First-principles data

Calculations on CaTaTe3 (space group P63/mmc) with DFT (PBEsol) yield a N(E) within ~0.2 eV of EF of 0.503 states/eV per atom.
Calculations on Al2Ga2SiO8 (space group C2/m) with MACE-MPA-0 (machine-learned potential) yield an atomic volume of 10.2 Å³/atom.
With r2SCAN meta-GGA, we obtain for GeBi4Te7 (space group P-3m1) (pressure: 4 GPa) a theoretical band gap Eg of 0.32 eV. Experimentally, GeBi4Te7 (P-3m1) at ambient pressure has a band gap of 0.22 eV (0 K, intrinsic conductivity against temperature).
Calculations on LiBaAs (space group P-6m2) with RPBE (remark: without LO-TO splitting) yield a maximum zone-center phonon frequency (no LO-TO splitting) of 327 cm⁻¹.
Calculations on Si5Ge3Sn2 (space group R3m) with optB86b-vdW yield a N(E) within ~0.2 eV of EF of 0.040 states/eV per atom.
With PBE+D4, we obtain for CdCl2 (space group R-3m) (+4.5% biaxial strain in the (0001) plane) an atomic volume of 26.1 Å³/atom. Experimentally, unstrained CdCl2 (R-3m) has a volume of 24.94 Å³/atom (diffraction).
With r2SCAN meta-GGA, we obtain for TiCr2Ge6 (space group C222) (biaxially strained by -4.5% in the (001) plane) (remark: doubtful) an atomic volume of 14.0 Å³/atom.
With DFT (PBE), we obtain for an isolated sheet of cadmium dibromide an in-plane ⟨Y2D⟩ of 22.33 N/m.
Calculations on Pb7GeO8 (space group Cm) with HSE06@PBE yield a theoretical band gap Eg of 1.98 eV.
Calculations on InGa2AlS6 (space group R3) with DFT (PBE) yield a conduction-band effective mass of 0.09 m_e.
With SevenNet-0 (machine-learned potential), we obtain for orthorhombic indium(II) sulfide (applied [100]–[001] shear of +1.5%) (remark: doubtful: it relaxed to a cell whose proportions differ from the given one's by over 8%) a softest optical mode frequency at q = 0 (negative if unstable) of 27.94 cm⁻¹.
Calculations on α-Ga4GeO8 with DFT-LDA yield an atomic volume of 10.7 Å³/atom. Experiment gives it a volume of 10.84 Å³/atom (diffraction).
With DFT-LDA, we obtain for Sn3ZnO4 (space group P4mm) a theoretical band gap Eg of 1.25 eV.
Calculations on cubic calcium difluoride (biaxially strained by +0.5% in the (001) plane) with PW91 (remark: doubtful) yield a harmonic average of the effective mass of holes over crystal directions of 2.032 m_e.
With DFT (PBEsol), we obtain for an isolated sheet of NaSbSeTe a theoretical minimum vertical band gap of 0.467 eV.
With DFT-LDA, we obtain for an isolated sheet of MoWS4 an IP of 6.09 eV.